DFT results

With DFT-PBEsol, we obtain for cubic CeZrNi4 in F-43m a density of states within about 0.2 eV of the Fermi level of 1.490 states/eV per atom. Calculations on CsRbMnHgF6 in I-4m2 with PBE+U yield a largest spin moment on one atom of 4.686 μB. Calculations on rhombohedral antimony telluride in R-3m with PBE+D3(BJ) yield a shear modulus (Hill average) of 25.19 GPa, a Young's modulus (Hill average) of 62.55 GPa, an elastic constant C11 of 80.61 GPa, an elastic constant C12 of 20.55 GPa, an elastic constant C13 of 28.18 GPa and an elastic constant C33 of 52.65 GPa. Experimentally, it has a shear modulus of 18 GPa (polycrystal, 300 K, resonant ultrasound) and a Young's modulus of 45 GPa (polycrystal, 300 K, resonant ultrasound). With DFT-PBEsol, we obtain for InRuSn4 in I4/mcm a density of states within about 0.4 eV of the Fermi level of 0.522 states/eV per atom, a shear modulus (Hill average) of 23.50 GPa, a Young's modulus (Hill average) of 63.93 GPa, an elastic constant C11 of 124.7 GPa, an elastic constant C12 of 44.74 GPa and an elastic constant C13 of 54.08 GPa. Calculations on trigonal TaWS2Se2 in P3m1 with r2SCAN+rVV10 yield a density of states within about 0.2 eV of the Fermi level of 0.404 states/eV per atom. With r2SCANh, we obtain for rutile germanium dioxide (at 15 gigapascals) a computed smallest direct gap of 4.084 eV. As measured, GeO2 (rutile, P42/mnm) at ambient pressure has a band gap of 4.68 eV. Calculations on cubic Sr2RuBiO6 in Fm-3m with AM05 (remark: not the ground state) yield a largest spin moment on one atom of 1.506 μB. Calculations on B1 lanthanum arsenide ((001)-plane biaxial strain: -3%) with DFT-PBEsol (remark: without LO-TO splitting) yield a top optical phonon of 164 cm⁻¹. With PBEsol+D3(BJ), we obtain for cubic ordered ZnS0.5Se0.5 in F-43m a volume of 21 Å³ per atom. With Stillinger-Weber (force field), we obtain for trigonal CdZn5S4Se2 in P3m1 a shear modulus (Hill average) of 33.70 GPa, a Young's modulus (Hill average) of 88.75 GPa, an elastic constant C11 of 125.1 GPa, an elastic constant C12 of 56.47 GPa, an elastic constant C13 of 56.23 GPa and an elastic constant C33 of 138.4 GPa. Calculations on Ba8Bi4OH2 in I4/mmm with DFT-r2SCAN yield a volume of 35 Å³ per atom. Calculations on rhombohedral ordered SnS0.4Se0.6 in R-3m (using the Ge5S2Se3 cell parameters) with DFT-PBE yield a computed band gap of 0.0 eV. With DFT-PBEsol, we obtain for hexagonal BaFe2S4 in P6322 (uniaxial strain ∥ [11-20]: -2%) a lattice constant c of 11.05 Å, a density of 3.674 g/cm³, a mean distance to the nearest neighbour of 2.318 Å, a shortest distance from Ba to its first shell of neighbours of 3.297 Å, a longest distance from Ba to its first shell of neighbours of 3.465 Å and a mean transverse strain of 0.591 %. With DFT-PBE, we obtain for rhombohedral YSc2Ga2N5 in R-3m a mean electron mass of 0.42 electron masses. With rev-vdW-DF2, we obtain for Al2WMo in C2/m (-1% biaxial strain in the (001) plane) a density of states within about 0.2 eV of the Fermi level of 0.527 states/eV per atom and a mean Fermi velocity of 6.579 10⁵ m/s. Calculations on orthorhombic ordered Sn0.25Ge0.5Si0.25O2 in Cmmm (uniaxial strain ∥ [100]: -1.5%) with DFT-PBEsol yield a longest distance from Si to its first shell of neighbours of 1.875 Å and a mean transverse strain of 0.198 %.